Simulation summary

According to DFT (PBEsol), Th2Al (I4/mcm) has an intrinsic resistivity at 300 K of 36.0 micro-ohm cm.

At the PBEsol, for the best-conducting or the mean polarisation level, ScSn3 (Cmcm) (wavelength: 633, thickness: 10) shows a lowest plasmon resonance energy (max-conductivity or avg. polarization) of 14.05 eV.

At the r2SCAN meta-GGA level, NiSiAs (Pbca) shows a net magnetic moment μ of 0.00 μ_B/atom.

According to r2SCAN+rVV10, ZnSb2 (I4_122) has a crystallographic density D_x of 6.27 g/cc, a cohesive energy E_c of 2.40 eV/atom and a density of states at the Fermi energy of 0.02 per eV per atom.

At the isotropic Eliashberg theory in PBEsol level, NbCd3 (Pm-3m) shows a superconducting T_c within the isotropic approximation to Eliashberg theory of 0.0 K.

According to Boltzmann equation in PET-MAD, on a structure that the potential relaxed and DFT didn't, PtHf2N2Se2 (C2/m) (temperature: 300) has a ratio of coherences' conductivity κ_C to total lattice thermal conductivity at 300 K (Boltzmann equation, machine-learned force field) of 1 %, a τ_4ph⁻¹/τ_tot⁻¹ for heat-carrying phonons at T = 300 K (machine-learned potential, Boltzmann equation) of 6 % and a Λ_50 at 300 K (phonon BTE, MLIP) of 52.1 nm.

At the r2SCAN+rVV10 level, CsNa2Bi (Pmmn) shows a crystallographic density D_x of 4.04 g/cc, a formation energy with respect to competing phases of 3 meV per atom and a cohesive energy E_c of 1.91 eV/atom.

According to PBEsol, harmonic, MgZnNF (P4/mmm) (element: Zn) has a lowest Γ-point optical phonon frequency (PBEsol, negative if imaginary) of 68 1/cm, a GGA-PBEsol frequency of the top Gamma-point phonon excluding the LO shift of 723 1/cm, a lowest phonon frequency at cell-doubling q-points (PBEsol, negative if imaginary) of 64 1/cm, a PBEsol minimum phonon frequency ω_min (negative if imaginary, otherwise set to 0) of 0 1/cm, an ω_max (PBEsol phonons) of 813 1/cm and a centroid of the PBEsol phonon density of states of 283 1/cm.

At the HSE06 hybrid DFT level, cubic spinel zinc orthogermanate shows a calculated band gap of 3.48 eV. Measurements on Zn2GeO4 (R-3) find a band gap of 4.4 eV (powder, diffuse reflectance).

According to r2SCAN meta-GGA, Ac3AlO6 (Cmc21) has a net magnetic moment μ of 0.00 μ_B/atom.

According to HSE06 hybrid DFT, NaSb (P2_1/c) has a calculated lowest direct bandgap of 1.08 eV. In the lab, it shows a band gap of 0.82 eV.

At the r2SCAN meta-GGA level, La2TeF4 (R-3m) shows a net magnetic moment μ of 0.00 μ_B/atom.

According to DFT-LDA, LaPdCuSi2 (I-4m2) has an E_f of -0.81 eV/atom.

According to r2SCAN meta-GGA, SrRh3B2 (P6/mmm) has an intrinsic (phonon-limited) resistivity along the easy transport direction at 300 K of 9.05 micro-ohm cm, a ratio of the largest to the smallest principal resistivity of 1.64, a phonon-limited resistivity at 77 K from the Ziman formula (r2SCAN) of 1.35 micro-ohm cm, a temperature coefficient of the phonon-limited resistivity at 300 K in r2SCAN of 0.43 % per K, a Drude mean free time of electrons at 300 K from the r2SCAN functional of 30.0 fs and a r2SCAN plasma frequency of 3.65 eV.

At the linear response in PBEsol level, TaNb2GaB4 (P-6m2) shows an electron-phonon mass enhancement parameter λ of 0.39.

At the r2SCAN+rVV10 level, Zr7P6Te2 (P-3m1) shows a spin polarization P of the electric current (P < 0 for minority spin) of 0.0 %, an rms electron velocity at the Fermi level of 4.71 10⁵ m/s, a lowest Drude plasma frequency in any crystal direction of 1.32 eV, a ρλ of 21.5 10⁻¹⁶ Ω m², a resistivity × electron MFP, best axis of 15.3 10⁻¹⁶ Ω m² and a worst-axis ρλ product of 114.4 10⁻¹⁶ Ω m².

At the r2SCAN+rVV10 level, CsCaICl2 (I4/mcm) shows a net magnetic moment μ of 0.00 μ_B/atom.

At the r2SCAN+rVV10 level, PrRuRh2B2 (P6_222) shows an E_f of -0.64 eV/atom.

According to r2SCAN, for the best-conducting or the mean polarisation, LuYPtAg (F-43m) has a lowest plasmon resonance energy (max-conductivity or avg. polarization) of 11.46 eV.

According to Boltzmann equation in r2SCAN, RhAsS (Pca2_1) (temperature: 300) has a r2SCAN direction-averaged lattice thermal conductivity κ_L at 300 K of 28.4 W/mK.

According to vdW-DF-cx, SrCu (P6_3/mmc) has an E_f of -0.09 eV/atom.

At the r2SCAN+rVV10 level, BiPtTe (P3m1) shows an E_f of -0.36 eV/atom.

At the r2SCAN meta-GGA level, Li2AgB (P-3m1) shows a mean atomic volume of 13.9 Å^3/atom.

According to DFT (PBEsol), Y2TiSb3 (R-3m) has an intrinsic resistivity at 300 K of 44.9 micro-ohm cm.